* Eu1 Mg2 Sb2 in P-3m1, trigonal: RPBE average volume per atom 31 Å^3/atom; vs observed: volume = 29.49 Å³/atom (diffraction)
* ferberite (iron tungstate), DFT+U geometry obtained with the r2SCAN functional: G₀W₀@HSE06 with spin-orbit coupling computed electronic band gap 2.2 eV